Computed values

orthorhombic indium aluminum phosphide (InAl3P4) [Amm2], (100) biaxial strain, ε = +2% | WC | calculated bandgap energy 1.14 eV
trigonal cerium zirconium oxide (Ce2ZrO6) [P-3m1] | DFT-HSE06 | calculated bandgap energy 3.47 eV
rhombohedral Ti3Si4C7 [R3m] | DFT-PBEsol | calculated bandgap energy 0.83 eV
tetragonal Ti4CuNi intermetallic [P4/mmm] | rVV10 | calculated bandgap energy 0.00 eV
cubic BaCaScTiO6 [F-43m] | DFT-HSE06 | calculated bandgap energy 0.00 eV
monoclinic In2Al2Ga2Te5Se [Cm] | mTASK | calculated bandgap energy 2.11 eV
Hf2Mn3Fe [R-3m], +0.75% biaxial strain in the (10-10) plane | PBEsol+DMFT | calculated bandgap energy 0.00 eV
monoclinic C6Cl4O6Ru2 [C2/m], P = 2 GPa | TASK | calculated bandgap energy 3.37 eV
tetragonal Sr2Au2CoO2Se2 [I4/mmm] | r2SCAN-L | calculated bandgap energy 0.00 eV
trigonal HgMg2S2Te [P3m1] | DFT-HSE06 | calculated bandgap energy 0.33 eV
orthorhombic Sc4P2SbAsO16 [Immm], -1.2% axial strain in the [010] direction | DFT-HSE06 | calculated bandgap energy 2.71 eV
cubic La3Au3Bi4 intermetallic [I-43d], P = 2 GPa | DFT-r2SCAN | calculated bandgap energy 0.61 eV
orthorhombic magnesium orthostannate (Mg2SnO4) [Cmc21] | evGW0@PBEsol | calculated bandgap energy 4.85 eV
rhombohedral cadmium hafnium fluoride (CdHfF6) [R-3] | M06-SX | calculated bandgap energy 8.78 eV
monoclinic Sn3In2Se3Te3 [C2/m] | DFT-r2SCAN | calculated bandgap energy 0.00 eV
rhombohedral Hf2NbMo3 intermetallic [R-3m], (0001) biaxial strain, ε = -2% | DFT-r2SCAN | calculated bandgap energy 0.00 eV
Pd5Li [Cmmm], on the lattice of Pd5Cu | SOGGA | calculated bandgap energy 0.00 eV
trigonal Sn5S6Te4 [P3m1], (0001) biaxial strain, ε = -1.6% | HSE06+D3(BJ) | calculated bandgap energy 0.00 eV
orthorhombic V2SiGe [Pmc21] | DFT-r2SCAN | calculated bandgap energy 0.00 eV
tetragonal silver indium sulfide, -0.5% axial strain in the [110] direction | DFT-HSE06 | calculated bandgap energy 1.55 eV; vs lab value: unstrained AgInS2 (chalcopyrite, I-42d): band gap = 1.88 eV (300 K, direct)
hexagonal barium selenide (BaSe) [P63/mmc] | DFT-PBEsol | calculated bandgap energy 2.17 eV; vs lab value: BaSe (Fm-3m): band gap = 3.58 eV
Fe2InGa3Se8 [C2], no spin | DFT-PBEsol | calculated bandgap energy 0.00 eV
orthorhombic Pd2Pt2Ni3 intermetallic [Cmmm] | PBEsol+DMFT | calculated bandgap energy 0.00 eV
C4H4GaI3N2 [P-1] | GLLB-SC | calculated bandgap energy 3.75 eV
triclinic C14H16Cl2N2O6 [P-1] | HSE06+D3(BJ) | calculated bandgap energy 2.47 eV
orthorhombic lanthanum copper silver silicide (LaCuAg3Si2) [Amm2], (001) biaxial strain, ε = +3% | OFR2 | calculated bandgap energy 0.00 eV
hexagonal W3Se2Te4 [P-6m2] | rev-vdW-DF2 (remark: doubtful: two programs disagree under rev-vdW-DF2) | calculated bandgap energy 0.50 eV
trirutile copper(II) tantalate, ε = -4.5% along [110], all other strain components zero | DFT-r2SCAN | calculated bandgap energy 0.00 eV; vs lab value: unstrained CuTa2O6 (phase not stated): band gap = 2.4 eV (approximate)
rhombohedral Ga5P2As2Sb [R3m] | HSEsol | calculated bandgap energy 0.49 eV
tetragonal mercury chromite (HgCr2O4) [I41/amd], (100) biaxial strain, ε = -3% | GW (G₀W₀@r2SCAN) | calculated bandgap energy 1.63 eV
cubic Ti3Mo5 intermetallic [Im-3m], same cell size and shape as V3Mo5 | DFT-PBEsol | calculated bandgap energy 0.00 eV
hexagonal NaAlAsH [P63mc] | DD-RSH-CAM | calculated bandgap energy 3.03 eV